Calculated properties

Task: estimate the PBE result for a neutral Se vacancy defect (site 2 of 4) in Ag1 Fe1 Ga4 Se8 (C2) (28-atom cell).
Answer: mean radial displacement of the defect's first coordination shell (positive outward) 0.692 angstrom and maximum host-atom displacement Δr_max 0.710 angstrom

Task: estimate the PET-MAD-S 1.6+D3(BJ) (machine-learned potential) result for Bi1 Sb3 Te6 (Pm) (remark: without LO-TO splitting).
Answer: highest optical phonon frequency at Γ 175 1/cm

Q: What does AM05 give for a (010)-oriented surface of Ba2 La1 Nb1 O6 (C2/m) (6.1 Å film)?
A: The E_vac − E_VBM is 4.30 eV.

Task: estimate the r²SCAN+D3(BJ) result for a 2D sheet of Mo1 S6 W2 (Cm) (2 layers) (remark: doubtful).
Answer: electron affinity χ 4.22 eV

Task: estimate the PBEsol result for a neutral Na vacancy defect in Na2 O11 Sb4 (R-3c) (34-atom cell, from the pure elements).
Answer: E_f 5.20 eV

Task: estimate the PBE result for a substitutional Ti impurity at the vanadium site in Ni1 Si1 V1 (F-43m) (1 in 8) (remark: doubtful).
Answer: DOS within ~0.4 eV of E_F 0.895 states/eV per atom and electron spin polarization in an energy window around E_F 66.37 %

Q: What does MACE-MPA-0 (machine-learned potential) give for Ag2 Y3 (P4/mbm)?
A: The volume per atom is 26.5 Å3/atom.

Task: estimate the SevenNet-l3i5 (machine-learned potential) result for neutral interstitial N in Ga3 N4 Ti1 (Pm-3m) (32-atom cell, from the pure elements).
Answer: E_f 1.68 eV

Task: estimate the optB88-vdW result for shandite-type Ni3Sn2S2 (R-3m).
Answer: DOS within ~0.4 eV of E_F 0.485 states/eV per atom

Q: What does PBEsol give for HfSe2 (P21/c)?
A: The calculated band gap is 0.50 eV.
Experimentally, HfSe2 (P-3m1) has a band gap of 1.1 eV.

Task: estimate the LDA result for Ga2 In2 S1 Se3 (P3m1).
Answer: calculated largest E_g near the Fermi energy 0.437 eV and calculated ε(lowest unoccupied) − ε(highest occupied) 0.437 eV

Q: What does PBE give for Co1 Pd1 (R-3m)?
A: The DOS within ~0.2 eV of E_F is 1.164 states/eV per atom, the mean Fermi speed is 3.390 10⁵ m/s, the electron spin polarization in an energy window around E_F is -75.60 % and the largest on-site spin moment is 1.924 μB.
In experiments on Co1 Pd1 (alloy, Fm-3m), the ordered moment is 2 μB (for Co, neutron diffuse scattering).